## barite-type plumbous sulfate
r²SCAN, corrected for spin-orbit coupling results
E_f: -1.52 eV/atom
measured: formation enthalpy = -219.9 kcal/mol (BaSO4 type, 298 K)

## delta-AuSn [P63/mmc]
rVV10 results
mean atomic volume: 24.7 Å^3/atom
measured: volume = 22.35 Å³/atom (diffraction)

## chalcopyrite lithium indium ditelluride, after r2SCAN+rVV10 structural relaxation
an optimally tuned hybrid with spin-orbit coupling results
calculated minimum direct band gap: 2.52 eV
measured: band gap = 1.5 eV (tetragonal, direct)

## Mn2Al3Si3O11(OH)3 [P21/m]
rVV10 results
bulk modulus B: 134 GPa

## zircon-type yttrium orthoarsenate [I41/amd, No. 141]
HSE06 results
mean atomic volume: 13.1 Å^3/atom
measured: volume = 12.40 Å³/atom (diffraction)

## orthoferrite samarium ferrite [Pnma, No. 62]
RPBE results
lattice parameter a: 5.745 Å
b lattice parameter: 7.816 Å
c lattice constant: 5.441 Å
measured: a = 5.592, b = 7.706, c = 5.398 Å (diffraction, on the paper's own axes)

## yttrium hypocarbide electride [R-3m, No. 166]
r²SCAN+rVV10 results
magnetic moment per atom: 0.10 μB/atom

## barium nickel tantalate [P-3m1, No. 164]
r²SCAN0 results
E_f: -3.18 eV/atom